Compound; Symmetry; System; Functional; Remark; Result; experiment
ZrTaNbN3; No. 44; +1% [100] uniaxial strain; rev-vdW-DF2; -; density of electronic states g(E) within roughly 0.2 eV on either side of the Fermi level 0.383 states/eV per atom; -
Ca2SrTi3O9; No. 38; -; DFT (PBEsol); -; hole eff. mass (directional harmonic avg.) 1.194 mₑ; -
CuInCl4; R-3m; -; PBE+D3; -; calculated band gap 0.49 eV; -
Hf3ZrO8; No. 121; -3% [001] uniaxial strain, lateral dimensions fixed; PW91; -; calculated band gap 4.15 eV; -
niobium-tin; No. 221; -; DFT (PBEsol); -; "density ρ 9.083 g/cc; average distance from each atom to its closest neighbor 2.951 Å; unit cell dimension a 4.173 Å; avg. NN distance at the Nb site (12 neighbors) 2.951 Å"; Nb3Sn (Pm-3n): density 8.92 g/cm³
WMoO6; No. 74; (001)-plane biaxial strain: -1.5%; DFT (PBEsol); -; "ΔE vs. the undeformed cell 8.524 meV atom⁻¹; average in-plane stress (tensile positive) -6.204 GPa"; -
Ba3HfTi2O9; No. 25; +1.6% [010] uniaxial strain; DFT (PBEsol); doubtful; hole eff. mass (directional harmonic avg.) 1.211 mₑ; -
alpha-tin; No. 227; -; DFT (PBE); -; volume per atom 36.6 Å^3/atom; volume 34.19 Å³/atom (diffraction)
LiBaAs; No. 187; (0001)-plane biaxial strain: -1.2%; DFT (PBEsol); -; frequency of the lowest Γ-point optical mode (negative values denote imaginary frequencies) 81.24 cm⁻¹; -
Mg4SSeTe2; No. 111; -; DFT (r2SCAN); -; "density ρ 3.353 g/cc; average distance from each atom to its closest neighbor 2.580 Å; unit cell dimension a 6.139 Å; c-axis lattice parameter 6.091 Å; avg. NN distance at the Mg site (4 neighbors) 2.656 Å"; -
GaAlAs2; No. 21; (010)-plane biaxial strain: +1.5%; PET-OMAD-S (machine-learned potential); -; volume per atom 23.2 Å^3/atom; -
Ta2CrC2; R-3m; -; PW91; -; net magnetization 0.28 Bohr magnetons per atom; -
BaPbZr2O6; No. 123; +0.8% [001] uniaxial strain; HSE06@PBE; -; calculated E_g^dir 4.794 eV; -
corundum-type In2O3; R-3c; -; AM05; -; calculated band gap 0.98 eV; optical gap 3.7 eV (corundum (α))
PbCdS2; No. 156; in the unit cell of PbCdSe2; DFT (r2SCAN); -; average electron effective mass 0.36 mₑ; -
Ba2ScTaO6; P4/mmm; -; DFT (PBE); without LO-TO splitting; highest optical phonon frequency at Γ 716 cm⁻¹; -
LiPdGa2; No. 225; (001)-plane biaxial strain: +2.4%; DFT (r2SCAN); without LO-TO splitting; highest optical phonon frequency at Γ 359 cm⁻¹; -
LaAg2; Imma; -; MACE-MPA-0 (machine-learned potential); -; volume per atom 24.9 Å^3/atom; -
In6PAs5; No. 156; (0001)-plane biaxial strain: -1.2%; DFT (r2SCAN); -; "unit cell dimension a 4.244 Å; c-axis lattice parameter 21.18 Å; density ρ 5.499 g/cc; average distance from each atom to its closest neighbor 2.606 Å; shortest bond length from P to its first coordination sphere 2.560 Å; longest P–neighbour distance in the first coordination sphere 2.583 Å"; -
CdHgZn2S4; Cm; -; MACE-MPA-0 (machine-learned potential); -; volume per atom 23.3 Å^3/atom; -
Ga3SbN4; No. 215; -; DFT (PBE); -; volume per atom 13.9 Å^3/atom; -
K2AuInI6; No. 123; -; PET-OMat-S (machine-learned potential); -; volume per atom 42.1 Å^3/atom; -
α-calcium fluoride; -; (111)-plane biaxial strain: +0.5%; DFT (LDA); -; "frequency of the lowest Γ-point optical mode (negative values denote imaginary frequencies) 270.8 cm⁻¹; average electronic part of the relative permittivity 2.366"; unstrained CaF2 (Fm-3m): electronic permittivity 2.05
CoRhAl6; No. 187; -; PET-OMat-S (machine-learned potential); -; frequency of the lowest Γ-point optical mode (negative values denote imaginary frequencies) 95.16 cm⁻¹; -